Simulation summary

| formula | space group | case | method | remark | result | observed |
|---|---|---|---|---|---|---|
| MgAl2PbO6 | #146 | - | DFT (PBEsol) | - | elastic constant C13 90.71 GPa; elastic constant C33 268.5 GPa; elastic constant C44 93.50 GPa; Poisson's ratio (Hill average) 0.260; longitudinal speed of sound in a polycrystal 7.016 km/s; transverse speed of sound in a polycrystal 3.995 km/s | - |
| ordered LaZn3Si0.5Ge0.5 | #38 | - | SG4 | - | calculated band gap 0.00 eV | - |
| C2H12N12O4 | #15 | at 1 GPa | r2SCAN+D3(BJ) | - | electron effective mass 7.28 m_e | - |
| Ti3Cr3CN5 | #156 | - | r2SCAN+rVV10 | doubtful: it includes the strain energy of another functional's geometry | formation energy -1.29 eV/atom | - |
| ordered ZrRhGa0.5Al0.5 | #187 | - | DFT (PBEsol) | - | formation energy -0.79 eV/atom | - |
| BaMg2P2O8 | #147 | -1% (0001) biaxial strain | DFT (PBEsol) | - | energy relative to the unstrained cell 1.244 meV/atom; mean in-plane stress, positive in tension -1.118 GPa | - |
| Ti5Ir3Ga2 | #156 | cell parameters taken from Ti5Cu3Ga2 | r2SCAN meta-GGA | - | mean distance to the nearest neighbour 2.690 Å; mean distance from the Ir site to its 12 nearest neighbours 2.763 Å | - |
| antiperovskite Sr3GeO | #62 | uniaxial [010] strain of -1.2% | PBEsol0 | doubtful: the k-mesh, or the interpolation on it, may be too coarse | calculated band gap 1.35 eV | - |
| ordered La3InSn0.5Ge0.5 | #22 | - | rMS-RPBEl | - | density of states within about 0.2 eV of the Fermi level 0.844 states/eV per atom | - |
| NbO | #221 | - | SCAN | - | volume 12.4 Å³/atom | volume = 12.44 Å³/atom (diffraction) |
| CB4Cl6O | R3m | at 1.5 GPa | G0W0+BSE | - | binding energy of the lowest direct exciton 2.063 eV; energy of the lowest bright exciton 5.228 eV; refractive index at 589 nm with excitons 1.771 | - |
| SrGeH6 | Fm-3m | - | rev-vdW-DF2 | doubtful | hole mass (harmonic mean over directions) 0.895 m_e | - |
| RuCo2NiGe2 | P3m1 | - | PET-OMat-S (machine-learned potential) | - | lowest optical phonon at the zone centre (negative if imaginary) 102.6 cm⁻¹ | - |
| GeS2 | #122 | uniaxial [001] strain of +3% | DFT (PBEsol) | - | volume 23.3 Å³/atom | unstrained GeS2 (I-42d): volume = 22.88 Å³/atom (diffraction) |
| GaIn3As2Sb2 | Pm | - | OFR2 | - | reflectance at 589 nm 41.94 %; refractive index at 589 nm 4.397; extinction coefficient at 589 nm 1.079; refractive index at 193 nm 0.861; extinction coefficient at 193 nm 2.206 | - |
| Hg2ZnSTe2 | #119 | - | DFT-LDA | - | formation energy -0.26 eV/atom | - |